Computed values

## KScSe2 [R-3m, no. 166], lattice parameters set to KScS2 values
HISS results
theoretical bandgap: 2.4 eV

## solid hydrogen peroxide (HO)
vdW-DF-cx results
mean atomic volume: 7 Å^3/atom
observed: volume 8.24 Å³/atom (diffraction)